Simulation summary

When NbAgCo3Ni (R3m) is calculated with GGA-PBEsol, the density is 9.885 g/cm³, the mean distance to the nearest neighbour is 2.473 Å, the lattice constant a is 4.672 Å, the lattice constant c is 11.63 Å, the mean distance from Co to its 6 nearest neighbours is 2.345 Å and the mean distance from Ni to its 6 nearest neighbours is 2.361 Å. When GdOH (P4/nmm) is calculated with HSE, the computed band gap is 2.43 eV. When Rb2ZnCl2Br2 (I4/mmm) is calculated with GGA-PBEsol, the bulk modulus is 20 GPa. We ran r²SCAN on MoSe3 (P2_1/c) and found that its lowest optical phonon at the zone centre (negative if imaginary) is 31.30 cm⁻¹. When Cu2InGaSe4 (I-4) is calculated with HSE, the computed smallest direct gap is 1.076 eV. We ran GGA-PBEsol on MgY2GeO6 (R-3) and found that its volume is 10.9 Å³/atom. When BaAg3Pb (Fmm2) is calculated with optB88-vdW, the computed band gap is 0.00 eV. We ran HSE on Zn2Cd4SeTe5 (P3m1) (+1.5% biaxial strain parallel to (0001)) and found that its volume is 32.7 Å³/atom. When Be2SnGeAs4 (I-4) (+2% biaxial strain parallel to (001)) is calculated with mBEEF, the volume is 21.5 Å³/atom. When HfTiNbZn (P4mm) is calculated with vdW-DF3-opt1, the volume is 17.2 Å³/atom. We ran AM05 on Sc2SeO (R-3m) and found that its computed band gap is 0.00 eV. We ran HSE on Ca2Sn3Al (Cm) and found that its volume is 26.9 Å³/atom. When spinel MgV2O4 (under uniaxial strain of +1.6% in the [001] direction, other dimensions fixed) is calculated with GGA-PBEsol (remark: not the ground state), the lowest optical phonon at the zone centre (negative if imaginary) is -78.57 cm⁻¹. When Y2VPO8 (I-4m2) is calculated with evGW@r2SCAN, the computed band gap is 6.91 eV. When CsRbHOCl (P1) is calculated with HSE, the computed band gap is 4.66 eV. When CoSb3 (Im-3) (at 1.5 GPa) is calculated with TASK, the computed band gap is 0.60 eV. When CoSb3 (skutterudite, Im-3) at ambient pressure is measured, the band gap is 0.23 eV. We ran TM on B1 YN (+3% [001] uniaxial strain) and found that its volume is 14.9 Å³/atom. As measured, unstrained YN (Fm-3m) has a volume of 14.65 Å³/atom (diffraction). When Al4Si4AsP3 (Cm) is calculated with r2SCAN+D3(BJ), the volume is 20.6 Å³/atom. When TlPF6 (R-3m) is calculated with r²SCAN, the volume is 14.7 Å³/atom. As measured, TlPF6 (Pa-3) has a volume of 15.64 Å³/atom (diffraction). We ran r2SCAN+SOC on Sc2Al3Ge (R-3m) and found that its formation energy is -0.54 eV/atom. We ran r²SCAN on PbFCl-type LaSF and found that its volume is 19.0 Å³/atom. Experiment gives it a volume of 18.96 Å³/atom (diffraction). We ran r²SCAN on Mg2SiO4 (Fd-3m) (+1% biaxial strain parallel to (110)) and found that its lowest optical phonon at the zone centre (negative if imaginary) is 201.0 cm⁻¹, its mean electronic relative permittivity is 2.908 and its long-wavelength refractive index (mean over directions) is 1.705. Experimentally, unstrained Mg2SiO4 (forsterite) has a refractive index of 1.67 (at 589 nm, single value for birefringent crystal). We ran GGA-PBEsol on MgZn2SeTe2 (P3m1) and found that its bulk modulus is 48 GPa. We ran GGA-PBEsol on BaCaMg (I4mm) and found that its density of states within about 0.2 eV of the Fermi level is 1.067 states/eV per atom, its mean Fermi velocity is 3.246 10⁵ m/s, its shear modulus (Hill average) is 10.30 GPa, its Young's modulus (Hill average) is 25.75 GPa, its elastic constant C11 is 25.20 GPa and its elastic constant C12 is 11.00 GPa. When LaSc2InN (P4/mmm) is calculated with r2SCAN+D3(BJ)-ATM, the density of states within about 0.2 eV of the Fermi level is 0.525 states/eV per atom. When Ca2SCl2 (P-3m1) is calculated with r2SCAN+D3(BJ) (remark: without LO-TO splitting), the highest zone-center phonon is 295 cm-1. When CuB2O4 (C2/c) is calculated with r²SCAN (remark: not the ground state), the formation energy is -2.00 eV/atom. We ran GGA-PBEsol on SrMgPtGe2 (I-4m2) (+0.75% biaxial strain in the (001) plane) and found that its computed band gap is 0.00 eV. When LiZrCu4 (F-43m) is calculated with PET-OMat-S (machine-learned potential), the formation energy is -0.12 eV/atom. When CdBiP (I2_12_12_1) is calculated with vdW-DF3-opt2, the density of states within about 0.2 eV of the Fermi level is 0.052 states/eV per atom. When Fe7Pt (Im-3m) is calculated with GGA-PBEsol (remark: without LO-TO splitting), the highest zone-center phonon is 319 cm-1. When LiFeHf2O6 (R3) is calculated with r2SCAN+rVV10, the formation energy is -2.97 eV/atom.